Simulation summary

* HfSe3Tl2 (space group C2/m): r2SCAN+rVV10 volume 27.5 Å³ per atom [measured: HfSe3Tl2 (P21/m): volume 27.78 Å³/atom (296 K, diffraction)]
* Pd2Te (space group P4/nmm): r2SCAN, from the optical spectrum plasma energy of the free electrons 5.35 eV